{"compound": "BiPdBaO6", "space_group": "No. 149", "system": "constrained to the BaPdSbO6 lattice", "method": "hybrid DFT (HSE06)", "N(E) within ~0.2 eV of EF [states/eV per atom]": 0.616}
{"compound": "HfCu2Rb2S4", "space_group": "No. 21", "system": "[001] axis strained uniaxially by +1.5%", "method": "PET-MAD-S 1.6 (machine-learned potential)", "strain energy [meV/atom]": 1.134, "uniaxial stress (tension positive) [GPa]": 1.000}
{"compound": "InCuGeS4", "space_group": "No. 82", "system": "constrained to the CuInSiS4 lattice", "method": "DFT (r2SCAN)", "low-frequency dielectric constant": 9}
{"compound": "FeCrTa2", "space_group": "No. 225", "system": "+3% isotropic strain within the (001) plane", "method": "DFT-PBEsol", "N(E) within ~0.2 eV of EF [states/eV per atom]": 0.564, "mean Fermi speed [10⁵ m/s]": 2.692, "strain energy [meV/atom]": 39.45, "mean biaxial stress (tension positive) [GPa]": 14.26}
{"compound": "Hf3PtSe8", "space_group": "P-3m1", "system": "+1.6% biaxial strain in the (0001) plane, other dimensions held", "method": "rVV10", "lowest zone-center optical phonon frequency (negative if imaginary) [1/cm]": 14.36}
{"compound": "Pd3YMg2", "space_group": "No. 123", "method": "DFT (r2SCAN)", "heat of formation [eV atom⁻¹]": -0.8}
{"compound": "CdLiRbO2", "space_group": "No. 156", "method": "PBEsol on HSE06 bands + SOC", "electron mobility averaged over all directions at 300 K [cm²/(V s)]": 90.06, "electron mobility perpendicular to the c axis at 300 K [cm²/(V s)]": 93.00, "electron mobility along the c axis at 300 K [cm²/(V s)]": 84.19}
{"compound": "RhKS2", "space_group": "No. 164", "method": "DFT-PBEsol", "heat of formation [eV atom⁻¹]": -0.8}
{"compound": "SnCu2Cl6", "space_group": "No. 146", "system": "-1.5% isotropic strain within the (0001) plane", "method": "RS-DDH", "calculated minimum direct band gap [eV]": 2.650}
{"compound": "GdB6", "space_group": "Pm-3m", "method": "HSE06+SOC", "magnetization M [μB/atom]": 1.0}
{"compound": "Cd3Mg2S4Se", "space_group": "No. 160", "system": "-1.5% isotropic strain within the (10-10) plane", "method": "hybrid DFT (HSE06)", "V/N [Å³/atom]": 25}
{"compound": "GaZr6Sb", "space_group": "No. 200", "method": "PET-OMat-S (machine-learned potential)", "polycrystalline longitudinal sound velocity [km/s]": 4.498, "polycrystalline transverse sound velocity [km/s]": 2.264, "ΘD (elastic) [K]": 271.5}
{"compound": "AgTlS", "space_group": "P3m1", "system": "on the lattice of KTlS", "method": "GW (G0W0 from HSE06)", "calculated Eg [eV]": 1.1}
{"compound": "Cs4PI", "space_group": "No. 166", "method": "DFT-PBEsol", "elastic tensor component C44 [GPa]": 3.88, "Poisson's ratio νH in the Hill approximation": 0.317, "polycrystalline longitudinal sound velocity [km/s]": 1.915, "polycrystalline transverse sound velocity [km/s]": 0.992, "ΘD (elastic) [K]": 87.65}
{"compound": "Au2Ca2SeTeF2", "space_group": "No. 99", "method": "HISS", "calculated Eg [eV]": 1.3}
{"compound": "CuSiO3 (copper(II) metasilicate)", "space_group": "No. 51", "system": "-0.5% isotropic strain within the (001) plane", "measured": "unstrained CuSiO3 (dehydrated dioptase, R-3): band gap = 3.52 eV (powder, 300 K, UV-VIS reflectance)", "method": "RS-DDH", "remark": "not the ground state", "calculated Eg [eV]": 4.7}
{"compound": "Sb2OSSe", "space_group": "No. 12", "method": "DFT-PBEsol", "conduction-band effective mass [mₑ]": 0.25}
{"compound": "GaAl4As5", "space_group": "I-4", "method": "DFT (r2SCAN)", "heat of formation [eV atom⁻¹]": -0.6}
{"compound": "Be2Ru", "space_group": "P63/mmc", "method": "DFT-PBEsol", "V/N [Å³/atom]": 9}
{"compound": "rutile VO2", "space_group": "P42/mnm", "system": "-1% uniaxial strain along [110]", "method": "PET-OMat-S (machine-learned potential)", "remark": "doubtful: it relaxed to a cell whose proportions differ from the given one's by over 8%", "strain energy [meV/atom]": 1.251, "uniaxial stress (tension positive) [GPa]": -4.017}
{"compound": "Sn4TiS4Se6", "space_group": "P3m1", "system": "at 2 GPa", "method": "r2SCAN+D3(BJ)", "volume change [%]": -5.517}
{"compound": "Ag4TeSe", "space_group": "No. 4", "method": "r2SCAN+D4", "remark": "doubtful: it includes the strain energy of another functional's geometry", "energy of mixing ΔE_mix (reference states: Ag2Te and Ag2Se, both in space group P212121) [meV/atom]": 4.844}
{"compound": "WRu2Zn", "space_group": "P4/mmm", "method": "DFT (r2SCAN)", "product of resistivity and electron mean free path in the ab plane [10⁻¹⁶ Ω m²]": 9.478, "ρλ along the c-axis [10⁻¹⁶ Ω m²]": 57.50}
{"compound": "BeK2Cs2Sb2", "space_group": "No. 166", "method": "DFT (r2SCAN)", "heat of formation [eV atom⁻¹]": -0.5}